At the DFT (r2SCAN) level, cesium copper sulfide (CsCuS6) [P-1] shows a unit-cell parameter a of 7.285 Å, a unit cell dimension b of 10.847 Å, a lattice constant c of 11.254 Å, an interaxial angle alpha of 74.42 degrees, an interaxial angle β of 84.89 degrees and an angle between the a and b axes of 77.94 degrees. According to HSE06+D3, LaPt intermetallic [Cmcm] has a unit-cell parameter a of 3.887 Å, a unit cell dimension b of 10.874 Å and a lattice constant c of 4.506 Å. Experimentally, LaPt (Cmcm) has a = 3.974, b = 11.037, c = 4.558 Å (on the paper's own axes).